Computed values

Crystal  Space group  Case  measured  Method  Remark  Calculated band gap [eV]
Hf2ZrS4Se2  C2/m  -  -  DFT (r2SCAN)  -  1.07
BAlN2  Pmn21  (100) surface, 9.9 Å film  -  PBE0@PBE  -  4.78
Ni1 Sb1 Se1(001)  P2₁3, no. 198  6.0 Å thick layer  -  DFT (r2SCAN)  -  0.00
Mo1 N3 Nb2(100)  Cmcm, no. 63  4.4 Å thick layer  -  r²SCAN+D3(BJ)-ATM  -  0.00
Al1 Ga2 Li3 O6(010)  C2/m, no. 12  4.3 Å thick layer  -  HSE06@PBE  -  3.70
CuPt-ordered In₀.₅Ga₀.₅P(11-20)  -  6.0 Å thick layer  bulk In0.5Ga0.5P (CuPt-ordered, R3m): band gap = 1.85 eV (298 K, ordered alloy, smallest gap observed)  DFT (LDA)  -  0.43
AgCuCl2  P3m1  (11-20) surface, 3.9 Å film  -  DFT-PBEsol  -  1.41
Co3 N1 V1  P4/mmm, no. 123  -  -  hybrid DFT (HSE06)  -  0.00
BiInSe3  C2/m  sheet, 2 layers  BiInSe3 (alloy, R-3m): band gap = 0.85 eV (film, optical)  PBE+D3(BJ)  -  0.53
Al1 As1 In1 Sb1(11-20)  R3m, no. 160  4.4 Å thick layer  -  DFT-PBEsol  -  1.44
Cs2NiF6  Fm-3m  (110) surface, 6.2 Å film  -  DFT-PBEsol  -  1.71
3R-CaSi₂  R-3m, no. 166  -  band gap = 0 eV (3-layer polytype, metallic, no gap)  WC  -  0.00
6R-PbI₂  -  -  PbI2 (hexagonal, P-3m1): band gap = 2.57 eV  DFT (LDA)  -  2.03
Ga1 In1 S3(010)  Cm, no. 8  5.8 Å thick layer  bulk Ga1 In1 S3 (P61): band gap = 2.73 eV (imaging spectroscopic ellipsometry)  DFT-PBEsol  -  1.88
chalcopyrite BeSiAs₂  -  -  -  DFT-PBEsol  -  0.90
Bi1 K1 Mg1(100)  P4/nmm, no. 129  12.2 Å thick layer  bulk Bi1 K1 Mg1 (P4/nmm): band gap = 0.02 eV (single crystal, 5.2 K, scanning tunnelling spectroscopy)  HSE06@PBE  -  0.90
Bi2 O3(0001)  R-3c, no. 167  9.2 Å thick layer  bulk Bi2 O3 (α, monoclinic, P21/c): band gap = 2.8 eV  HSE06@PBE  -  3.16
Bi1 In1(100)  P4/nmm, no. 129  12.4 Å thick layer  -  PW91  -  0.00
ordered WGe₀.₅Si₁.₅(010)  Amm2, no. 38  9.2 Å thick layer  -  DFT-PBE  -  0.00
Mo4 Nb1 S12 Zr1  Cm, no. 8  -  -  rev-vdW-DF2  -  0.00
K3Cl2Br  Immm  (001) surface, 13.8 Å film  -  PBE0@PBE  -  6.18
Al2 Ga1 In1 N4(100)  I-4, no. 82  11.5 Å thick layer  -  DFT-PBE  -  0.38
Al1 Ga1 O6 Sc2  R3, no. 146  -  -  PW91  -  4.50
C2 Pt1 Rb2(11-20)  P-3m1, no. 164  8.2 Å thick layer  -  DFT-PBE  -  0.42
Ca1 Sb2(010)  P2₁/m, no. 11  6.4 Å thick layer  bulk Ca1 Sb2 (P21/m): band gap = 0 eV (a metal, no gap)  WC  doubtful  0.00
Ge3Si  R3m  -  -  DFT-PBEsol  -  0.23
K2PtS2  Immm  (010) surface, 13.7 Å film  -  HSE06@PBE  -  1.71
Ge2 Mo1 Ti1  P-6m2, no. 187  -  -  DFT-PBE  -  0.00
Ga2 In1 P3  Imm2, no. 44  -  -  HSE06@PBE  -  2.10
S3 Se3 Sn2 Ti1  R3, no. 146  two-dimensional structure, thickness of 3 layers  -  hybrid DFT (HSE06)  -  0.61
ordered GaSb₀.₅P₀.₅  P-4m2, no. 115  -  -  SCAN  -  0.30
S1 Sb2 Sn1 Te3  Cm, no. 8  -  -  rVV10  -  0.00